Computed values

According to DFT-r2SCAN, MgAl4As4Se (space group #160) has a formation energy from the elements of -0.8 eV per atom.
At the DFT-PBEsol level, Sr2Sb2O5 (space group #12) shows a lowest optical phonon frequency at Γ (imaginary shown as negative) of 37.49 1/cm, a one-third of the trace of the high-frequency dielectric tensor of 5.094 and a n_∞ (orientational average) of 2.257.
According to DFT-PBEsol, In4AlN5 (space group #119) has a lowest optical phonon frequency at Γ (imaginary shown as negative) of 81.89 1/cm, a lattice thermal conductivity (κ_xx + κ_yy + κ_zz)/3 at 300 K of 59.83 W m⁻¹ K⁻¹, a lattice thermal conductivity perpendicular to the c axis at 300 K of 69.84 W m⁻¹ K⁻¹ and a mean phonon thermal conductivity κ_ph at 300 K, excluding phonon-isotope scattering of 60.27 W m⁻¹ K⁻¹.
According to PET-OMAD-S (machine-learned potential), ZrAuGa (space group #216) (remark: without LO-TO splitting) has a highest phonon wavenumber at q = 0 (without LO–TO splitting) of 200 1/cm.
According to r²SCAN+D3(BJ), HfSn2Se6 (space group #148) (+3.6% [11-20] uniaxial strain, lateral dimensions fixed) has a calculated smallest valence-to-conduction band gap at the same k-point of 0.642 eV.
According to DFT-PBEsol, VFe2Ni (space group #166) (remark: without LO-TO splitting) has a highest phonon wavenumber at q = 0 (without LO–TO splitting) of 320 1/cm.
According to DFT (LDA), Hg2SnSiAs4 (space group #82) (remark: without LO-TO splitting) has a highest phonon wavenumber at q = 0 (without LO–TO splitting) of 365 1/cm.
According to BEEF-vdW, SrYPt2Zn2 (space group P-3m1) has a C44 of 22.54 GPa, a Voigt-Reuss-Hill Poisson ratio ν_VRH of 0.363, a v_L (polycrystal) of 3.232 km s⁻¹, an isotropic aggregate V_S of 1.500 km s⁻¹ and a Debye temperature derived from elastic moduli of 178.0 K.
According to DFT-PBEsol, SnGe2SiO8 (space group #81) has an average electron effective mass of 0.60 m0.
At the DFT-PBEsol level, AgSc2AsSe2 (space group #119) (+3% uniaxial strain parallel to [100]) shows a volume per atom of 27 Å³/atom.
According to HSE06+D3(BJ), TiPt2S5Se (space group #156) has a calculated smallest valence-to-conduction band gap at the same k-point of 0.617 eV.
According to LAK, Zr5TiSn2 (space group #139) ([001], [110] shear strain component = +3%) has a D(E) averaged from about 0.2 eV below to about 0.2 eV above E_F of 1.064 states/eV per atom, a strain energy of 5.150 meV atom⁻¹ and a τ of 2.418 GPa.
According to r²SCAN+D3(BJ)-ATM, ScAsO3 (space group #160) (at the lattice parameters of YAsO3) has a static ε_r of 26.
According to r²SCAN+rVV10+SOC, Rh3AsP (space group I212121) (+0.8% biaxial strain in the (100) plane) has a D(E) averaged from about 0.2 eV below to about 0.2 eV above E_F of 0.471 states/eV per atom, a strain energy of 1.895 meV atom⁻¹ and an average of the two in-plane principal stresses (tension taken as positive) of 2.639 GPa.
At the DFT-r2SCAN level, ZrCoAs (space group F-43m) (-1.2% biaxial strain in the (001) plane) shows a strain energy of 5.126 meV atom⁻¹ and an average of the two in-plane principal stresses (tension taken as positive) of -4.183 GPa.
At the DFT-r2SCAN level, Cs4TlICl4 (space group I4/m) shows an average electron effective mass of 0.43 m0.
At the PET-MAD-S 1.6 (machine-learned potential) level, MoNb4N5 (space group #187) (remark: without LO-TO splitting) shows a highest phonon wavenumber at q = 0 (without LO–TO splitting) of 682 1/cm.
According to DFT-PBEsol, AlTiZnGa (space group #47) has a calculated VBM–CBM gap of 0.0 eV.
According to DFT-PBEsol, Al2BP3 (space group #119) has a lowest optical phonon frequency at Γ (imaginary shown as negative) of 117.5 1/cm, a lattice thermal conductivity (κ_xx + κ_yy + κ_zz)/3 at 300 K of 43.43 W m⁻¹ K⁻¹, a lattice thermal conductivity perpendicular to the c axis at 300 K of 48.09 W m⁻¹ K⁻¹ and a mean phonon thermal conductivity κ_ph at 300 K, excluding phonon-isotope scattering of 43.75 W m⁻¹ K⁻¹.
At the DFT-HSE06 level, Cu2ZnSiSe4 (space group Pmn21) shows a volume per atom of 22 Å³/atom.
At the rVV10 level, zirconium triselenide (space group #11) (remark: without LO-TO splitting) shows a highest phonon wavenumber at q = 0 (without LO–TO splitting) of 273 1/cm. Measurements on ZrSe3 (P21/m) find a highest zone-centre phonon of 302 cm⁻¹ (monoclinic quasi-1D ZrSe3, 300 K, Raman scattering).
According to DFT (LDA), Hg3Zn2Te5 (space group I-4m2) (+2.4% uniaxial strain along [001]) has a strain energy of 1.708 meV atom⁻¹ and a uniaxial tensile stress (negative in compression) of 0.777 GPa.
At the LAK level, LaRuSi3 (space group #107) shows a D(E) averaged from about 0.2 eV below to about 0.2 eV above E_F of 0.370 states/eV per atom.
According to DFT-HSE06, YScAl2N4 (space group R3m) has a calculated VBM–CBM gap of 1.3 eV.